Simulation summary

Zr4MoPd in P4/mmm, no. 123 | vdW-DF3-opt1 | DOS within ~0.2 eV of E_F: 1.225 states/eV per atom
RbF2 in I4/mmm, no. 139 | PBEsol | DOS within ~0.2 eV of E_F: 1.258 states/eV per atom | ⟨v_F⟩: 1.487 10⁵ m/s
Rh3PtGa2 in P-3m1, no. 164 | PBEsol | DOS within ~0.2 eV of E_F: 0.552 states/eV per atom | G_VRH: 46.73 GPa | Hill-averaged Young's modulus: 131.3 GPa | stiffness matrix element C11: 322.4 GPa | stiffness matrix element C12: 231.2 GPa | stiffness matrix element C13: 146.8 GPa
Fe2B in C2/m, no. 12 | WC | DOS within ~0.2 eV of E_F: 0.657 states/eV per atom | spin polarization near the Fermi level: -34.99 % | highest spin magnetic moment among all atomic sites: 2.034 μB [lab value: Fe2B (tetragonal CuAl2-type, I4/mcm): ordered moment = 1.9 μB (for Fe)]
Ti3Mo3Ge2Si in P-62m, no. 189 | LAK | DOS within ~0.2 eV of E_F: 0.760 states/eV per atom
Cr2Mn in Cmcm, no. 63, +1.6% (010) biaxial strain, out-of-plane dimension fixed | r²SCAN | DOS within ~0.2 eV of E_F: 1.108 states/eV per atom | strain energy per atom: 11.22 meV/atom | ⟨σ_∥⟩ (tension positive): 9.718 GPa
B2 TiRu, under +6.75% shear between [001] and [110] | PBEsol | DOS within ~0.2 eV of E_F: 0.255 states/eV per atom | ⟨v_F⟩: 7.277 10⁵ m/s | strain energy per atom: 18.32 meV/atom | shear stress: 6.252 GPa
Mo2CrMn3 in R-3m, no. 166, +1% (0001) biaxial strain, out-of-plane dimension fixed | PBEsol | DOS within ~0.2 eV of E_F: 1.488 states/eV per atom | strain energy per atom: 5.000 meV/atom | ⟨σ_∥⟩ (tension positive): 6.425 GPa
TaZrVN3 in P-6, no. 174, at the lattice parameters of TaNbVN3 | r²SCAN | DOS within ~0.2 eV of E_F: 0.356 states/eV per atom | direction-averaged Drude plasma frequency: 3.300 eV | ω_p (basal plane): 3.036 eV | bare c-axis plasma frequency ω_p,c: 3.773 eV | ρ_0λ averaged over transport directions: 18.86 10⁻¹⁶ Ω m² | in-plane ρ_0 × λ (⊥ c): 24.23 10⁻¹⁶ Ω m²
Zn2Al in C2/m, no. 12 | N12 | DOS within ~0.2 eV of E_F: 0.300 states/eV per atom
CdPbBi2 in I-42d, no. 122 | OFR2 | DOS within ~0.2 eV of E_F: 0.186 states/eV per atom
MoSi2-type Ti2Pd, +0.75% biaxial strain parallel to (110) | vdW-DF3-opt2 | DOS within ~0.2 eV of E_F: 0.648 states/eV per atom | ⟨v_F⟩: 4.016 10⁵ m/s | strain energy per atom: 1.341 meV/atom | ⟨σ_∥⟩ (tension positive): 1.720 GPa